crystal & symmetry & system & experimental value & method & result \\
\hline
tantalum germanide (Ta₃Ge) & I4̄, tetragonal & (001) in-plane biaxial strain of +3%, no out-of-plane cell relaxation & - & r2SCAN & nearest-neighbor distance averaged over all atoms 2.665 angstrom; shortest center-to-vertex distance in the Ge coordination polyhedron 2.656 angstrom; first-shell Ge bond distance (max.) 2.982 angstrom \\
NiGeO₂ & P1, triclinic & at a pressure of 2 GPa & - & r2SCAN & computed minimum direct band gap 0.433 eV \\
sodium chromium selenide (NaCrSe₂) & P3̄m1, trigonal & - & - & r2SCAN & conduction-band effective mass 0.45 mₑ \\
ordered Zr₀.₇₅Ti₀.₂₅Se & Fdd2, orthorhombic & - & - & r2SCAN & lattice constant a 12.15 angstrom; lattice parameter b 14.55 angstrom; unit cell dimension c 7.020 angstrom; mass density 6.826 g/cm3; nearest-neighbor distance averaged over all atoms 2.698 angstrom; shortest center-to-vertex distance in the Se coordination polyhedron 2.679 angstrom \\
Cd2Zn3S2Te3 & R3m & -2% biaxial strain in the (0001) plane & - & r2SCAN & ΔE vs. the undeformed cell 7.320 meV/atom; average in-plane stress (tensile positive) -2.069 GPa \\
Sr-Au-Ag compound Sr₂Au₃Ag₄ & Fmmm, orthorhombic & under uniaxial strain of +1.5% in the [001] direction & - & optB88-vdW & DOS within ~0.2 eV of EF 0.341 states/eV per atom \\
tantalum niobium tungsten carbide (TaNb₂WC₄) & R3m, rhombohedral & R3m site ordering, fraction of unlike pairs = 10% & - & r2SCAN & formation enthalpy -0.47 eV atom⁻¹ \\
Ge2Sn2STe3 & P4mm & - & - & r2SCAN & computed bandgap energy 0.28 eV \\
Mn-Co-In compound MnCo₂In₃ & P4/mmm, tetragonal & - & - & MACE-MPA-0 (machine-learned potential) & wavenumber of the lowest-lying optical phonon at the Brillouin zone centre (negative if imaginary) 80.49 cm⁻¹ \\
Ba2IrPtIn4 & Amm2 & - & - & r2SCAN & computed bandgap energy 0.00 eV \\
C₁₂H₈AgN₅O₃ & C2, monoclinic & - & volume = 11.46 Å³/atom (293 K, diffraction) & HSE06+D3(BJ) & volume 11.1 Å3/atom \\
Ca-Ir-Pd-Zn compound Ca₂IrPdZn & Imm2, orthorhombic & - & - & PBEsol & lattice constant a 4.146 angstrom; lattice parameter b 8.605 angstrom; unit cell dimension c 5.648 angstrom; mass density 7.320 g/cm3; nearest-neighbor distance averaged over all atoms 2.710 angstrom \\